Calculated properties

LDA run on spinel cadmium chromium sulfide finished: largest spin moment on one atom = 2.725 μB [expt.: ordered moment = 3 μB (normal cubic spinel, single crystal, for Cr, 2 K, SQUID magnetometry)]
HSE06 run on In3GaAs4 in Amm2 finished: formation energy = -0.30 eV per atom
r2SCAN run on RbCaBrI₂ in P2₁/m finished: hole mass (harmonic mean over directions) = 2.004 m_e
r2SCAN run on Y₈GeAs₄S₃ in R3̄m finished: lattice constant a = 8.110 Å, lattice constant c = 19.83 Å
r2SCAN run on RuNi2Cu in P4/mmm, (110) surface, 7.3 Å film (remark: doubtful) finished: density of states within about 0.2 eV of the Fermi level = 1.292 states/eV per atom
r²SCAN+rVV10 run on CoS2O6F2 in P-3, sheet, 1 layer finished: cleavage energy = 0.20 J/m²
HSE06 run on BaSr₂Zn₄ in Immm, (1 0 0) facet, film thickness 11.0 Å finished: computed band gap = 0.00 eV
AM05 run on Rb₂CaZnF₆ in Fm3̄m, Br at the F position (Br_{F}), 1 of 24 replaced (remark: doubtful: it includes the strain energy of another functional's geometry) finished: substitution energy = 3.38 eV
WC run on Fe2CoNi3 in Cmmm finished: density of states within about 0.2 eV of the Fermi level = 0.749 states/eV per atom, spin polarisation near the Fermi level = -57.04 %, largest spin moment on one atom = 2.792 μB
rev-vdW-DF2 run on Sc₃Co₂Ga in P4/mmm, neutral Sc-site vacancy (V_{Sc}) (13-fold site), periodic cell with 24 atoms (remark: doubtful) finished: net spin moment of the cell = 0.156 μB
PBEsol run on Ga5AlN3As3 in P31m finished: formation energy = -0.18 eV per atom
r2SCAN run on Ta₂W₃Mo₂ in R3̄m, (0001) facet, film thickness 12.9 Å finished: surface energy = 4.15 J/m²
HSE06 run on Ba₂Sr₂P₂O in I4/mmm finished: mean electron effective mass = 0.28 electron masses
HSEsol run on Nb₄AuSiC₂ in P6̄m2, (112̄0) facet, film thickness 7.9 Å (remark: doubtful: it includes the strain energy of another functional's geometry) finished: surface energy = 2.72 J/m²
WC run on Al₃In₃P₂As₃Sb in Pmm2 (remark: doubtful: it includes the strain energy of another functional's geometry) finished: energy of mixing from In6P2As3Sb and Al6P2As3Sb in the Pmm2 structure = 13.90 meV/atom
PET-MAD-S 1.6 (machine-learned potential) run on rock-salt scandium monoselenide, Cl at the Se position (Cl_{Se}), 1 of 16 replaced finished: substitution energy = 1.07 eV
PBEsol run on MoMn2Al in P4/mmm, (110) surface, 8.3 Å film finished: work function = 4.82 eV
PBEsol run on Mg2Cd3S5 in Imm2, neutral Cd vacancy (site 1 of 2), 30-atom cell finished: computed widest gap near the Fermi level = 1.736 eV, computed gap between filled and empty levels = 0.000 eV
HSE06 run on MgSiO3 post-perovskite in Cmcm, Ta substituting for Mg, 1 in 12 finished: substitution energy = 6.45 eV
HSE06 run on IrIn₂ in Fm3̄m, neutral In self-interstitial (Inᵢ), Ir-rich environment, 24 atoms per supercell (remark: doubtful: it includes the strain energy of another functional's geometry) finished: formation energy = 0.89 eV
PBEsol run on HgZn₂CdS₄ in Pm finished: density = 5.381 g/cm³, mean distance to the nearest neighbour = 2.372 Å, lattice constant a = 6.831 Å, lattice constant b = 3.950 Å, lattice constant c = 6.925 Å, β of the conventional cell = 109.2 °
PBEsol run on Ga2Al2N3P in R3m, (11-20) surface, 8.2 Å film finished: surface energy = 1.02 J/m²
BLYP run on SrGeF, (11-20) film, about 8 Å thick (on the ordered crystal's own axes), with Si for the outermost Ge finished: computed smallest direct gap = 0.463 eV
r2SCAN run on Ra₂TeH₂, slab model of the (101) surface, ca. 8 Å thick, in the ordered crystal's own setting finished: electron affinity = 0.50 eV